Simulation summary

TiPd, (100) film, about 11 Å thick by optB88-vdW → work function Φ 4.40 eV
c-boron monophosphide by MVS → calculated largest energy gap near the Fermi level 1.417 eV, calculated energy separation between the highest filled and lowest empty states 1.417 eV; vs observed: band gap 2.1 eV
columbium, (111)-oriented film, slab thickness of about 11 Å by DFT (LDA) → DOS within ~0.2 eV of E_F 0.884 states/eV per atom
Hf2Ge (#140), palladium incorporated on the germanium sublattice, 12.5% Pd-doped by hybrid DFT (HSE06) → DOS within ~0.4 eV of E_F 0.454 states/eV per atom
half-Heusler CaAuBi by SOGGA → DOS within ~0.4 eV of E_F 0.141 states/eV per atom
BaMgAu (#189), (10-10) face, film thickness 14.0 Å by hybrid DFT (HSE06) (remark: doubtful: it includes the strain energy of another functional's geometry) → surface energy γ 0.56 J m⁻²
Cr3Pt5 (#65) by PET-OMat-S (machine-learned potential) → E_form -0.22 eV per atom
GaAlSe3, neutral aluminum vacancy in a sheet, 60 atoms/cell by DFT (r2SCAN) (remark: doubtful) → work function Φ 6.18 eV
sulvanite-type Cu3VTe4 (P-43m), Ni substituting for Cu, 1 in 12 by DFT (r2SCAN) → a-axis length 5.893 Å, average nearest-neighbor distance at the 4-coordinate dopant site 2.494 Å, relative change in volume per atom -0.650 %
MoW2Pt12 (I4/m) by DFT-PBEsol → E_form -0.29 eV per atom
AgBiOSe (P4/nmm), (101) surface, 7.3 Å film by HSEsol+SOC → calculated direct band gap 0.829 eV
Nb2Si3C5 (#156), boron incorporated on the carbon sublattice (site 3 of 5), 1/20 substitution by DFT (r2SCAN) → DOS within ~0.4 eV of E_F 0.319 states/eV per atom
Sc3NiAl5 (#189), (10-10) face, film thickness 5.8 Å by SG4 → work function Φ 3.60 eV
ordered BaSi0.75Ge2.25 (#8) by DFT-PBEsol → mean Si–neighbor distance (5 nearest neighbors) 2.652 Å
DyRuAsO (#129) by PBEsol+SOC → DOS within ~0.2 eV of E_F 1.855 states/eV per atom, maximum site-projected spin moment 4.643 Bohr magnetons, largest single-atom μ_orb (magnitude) 2.878 Bohr magnetons; vs observed: DyRuAsO (Pmmn): ordered moment 7.6 μB (polycrystal, for Dy, 1.5 K, neutron powder diffraction)
WMoC (#164), (10-10) face, film thickness 10.5 Å by DFT-PBEsol → work function Φ 3.88 eV
rock-salt scandium monoarsenide (#225), (001) face, film thickness 13.5 Å by DFT (r2SCAN) → DOS within ~0.2 eV of E_F 0.088 states/eV per atom
Pd5CdP (P4/mmm), Se substituting for P, 1 in 4 by DFT (r2SCAN) → ΔE_sub 1.23 eV
Sc3AgRh2Ge3 (Amm2) by DFT-PBEsol → DOS within ~0.4 eV of E_F 0.529 states/eV per atom, shear modulus (VRH average) 66.89 GPa, aggregate Young's modulus Y (VRH) 172.7 GPa, ν_VRH 0.291, isotropic aggregate V_P 5.546 km s⁻¹, shear sound speed (polycrystalline) 3.010 km s⁻¹
La2CuSi2 (#12) by DFT-PBEsol (remark: without LO-TO splitting) → highest phonon wavenumber at q = 0 (without LO–TO splitting) 397 cm^-1
Zn3Mo2O9 (#11) by DFT (LDA) (remark: doubtful: it includes the strain energy of another functional's geometry) → E_form -2.04 eV per atom
BaYPt2P2 (#164), (11-20) face, film thickness 8.2 Å by hybrid DFT (HSE06) (remark: doubtful) → DOS within ~0.2 eV of E_F 0.478 states/eV per atom
Hf4C2AsTe (#187), (11-20) face, film thickness 8.6 Å by hybrid DFT (HSE06) → DOS within ~0.2 eV of E_F 0.360 states/eV per atom
Ta3In (Pm-3n), neutral In-on-Ta antisite, 32-atom cell, Ta-rich by DFT (r2SCAN) → defect formation energy -0.34 eV